DFT results

crystal & symmetry & case & lab value & method & remark & result \\
\hline
RuCoGa2 & P4/mmm & - & - & HSE06 hybrid DFT & - & θ$_{D}$ from elastic constants 492.5 K \\
NbRh$_{2}$Cu & P4/mmm, No. 123 & - & - & DFT-LDA & - & formation enthalpy -0.4 eV/atom \\
Na$_{3}$Cl$_{2}$Br & P$\bar{3}$m1, No. 164 & - & - & DFT (PBEsol) & without LO-TO splitting & top zone-centre optical mode 227 cm^-1 \\
Ba$_{2}$CdF$_{6}$ & Immm, No. 71 & - & - & MS0 & - & average electron effective mass 0.63 m0 \\
layered perovskite K$_{2}$SrTa$_{2}$O$_{7}$ & - & at a pressure of 6 GPa & K2SrTa2O7 (I4/mmm) at ambient pressure: volume = 14.42 Å³/atom (diffraction) & r2SCAN+SOC & - & atomic volume 14 Å3/atom \\
ZnTeO$_{4}$ & P2/c, No. 13 & ε$_{biax}$ = +1.2% in the (010) plane & - & TASK & - & calculated smallest valence-to-conduction band gap at the same k-point 2.495 eV \\
LaLiSTe & R$\bar{3}$m, No. 166 & under biaxial strain of +1.5% in the (10$\bar{1}$0) plane, other dimensions fixed & - & DFT (PBEsol) & - & calculated E$_{gap}$ 2.0 eV \\
Co$_{5}$Ni & P4/mmm, No. 123 & - & - & HSE06 hybrid DFT & doubtful: the run may have ended in a false, metastable or unconverged electronic or spin state & formation enthalpy -0.1 eV/atom \\
HfCr2SiC4 & P3m1 & - & - & SevenNet-l3i5 (machine-learned potential) & - & atomic volume 11 Å3/atom \\
Si4GeSn3 & R3m & -1% biaxial strain in the (0001) plane & - & DFT-LDA & - & D(E) averaged from about 0.2 eV below to about 0.2 eV above E$_{F}$ 0.207 states/eV per atom \\
ScSbFe$_{2}$O$_{6}$ & R3, No. 146 & with the lattice vectors of ScSbNi$_{2}$O$_{6}$ & - & PET-OMat-S (machine-learned potential) & without LO-TO splitting & top zone-centre optical mode 706 cm^-1 \\
LaAg$_{3}$Zn & Cm, No. 8 & - & - & BEEF-vdW & - & atomic volume 22 Å3/atom \\
Ta$_{2}$NbC$_{2}$ & C2/c, No. 15 & - & - & PET-OMat-S (machine-learned potential) & - & lowest optical phonon frequency at Γ (imaginary shown as negative) 115.9 cm^-1 \\
In$_{2}$Ga$_{3}$As$_{4}$Sb & R3m, No. 160 & ε$_{biax}$ = +2% in the (0001) plane & - & PET-OMAD-S (machine-learned potential) & without LO-TO splitting & top zone-centre optical mode 246 cm^-1 \\
Ga2AlNP2 & Imm2 & -3% biaxial strain in the (001) plane, other dimensions held & - & revPBE0 & - & calculated smallest valence-to-conduction band gap at the same k-point 1.763 eV \\
Ni$_{2}$AuGa & P4/mmm, No. 123 & - & - & r2SCAN+rVV10 & - & formation enthalpy -0.2 eV/atom \\
monoclinic Ga$_{2}$Se$_{3}$ & - & ε$_{biax}$ = +1.5% in the (010) plane & unstrained Ga2Se3 (F-43m): refractive index = 2.7 (Wemple-DiDomenico fit to the index from reflectance below the gap); unstrained Ga2Se3 (phase not stated): electronic permittivity = 8.9 & DFT (PBEsol) & doubtful & direction-averaged optical dielectric constant 8.417; long-wavelength refractive index n$_{∞}$ averaged over polarisation directions 2.901 \\
MgZnHfTiN$_{4}$ & P2/m, No. 10 & ε$_{biax}$ = -1.2% in the (001) plane & - & r2SCAN meta-GGA & without LO-TO splitting & top zone-centre optical mode 716 cm^-1 \\
InGa$_{3}$AsBi$_{3}$ & Amm2, No. 38 & ε$_{biax}$ = +1% in the (001) plane & - & r2SCAN+rVV10 & - & atomic volume 31 Å3/atom \\
Zn$_{4}$HgTe$_{5}$ & R3m, No. 160 & with the lattice vectors of Cd$_{4}$HgTe$_{5}$ & - & DFT (PBEsol) & without LO-TO splitting & top zone-centre optical mode 158 cm^-1 \\
cubic perovskite BaMoO$_{3}$ & - & ε = +1% along [001], all other strain components zero & - & PET-OMat-S (machine-learned potential) & - & energy difference ΔE with respect to the unstrained lattice 0.951 meV per atom; uniaxial stress (tension positive) 1.967 GPa \\
K3AgZn2Se4 & Cm & - & - & DFT (PBEsol) & - & formation enthalpy -0.8 eV/atom \\
Sn$_{4}$TiS$_{4}$Se$_{6}$ & P3m1, No. 156 & ε$_{biax}$ = +1.5% in the (0001) plane & - & HISS & - & calculated smallest valence-to-conduction band gap at the same k-point 1.571 eV \\
SrCd$_{2}$F$_{6}$ & P$\bar{3}$1m, No. 162 & - & - & DFT-LDA & - & hole effective mass (harmonic mean over directions) 3.467 m0; modulus of rigidity (Hill average) 18.94 GPa; Hill-averaged Young's modulus 51.85 GPa; elastic stiffness c11 110.1 GPa; elastic stiffness c12 73.12 GPa \\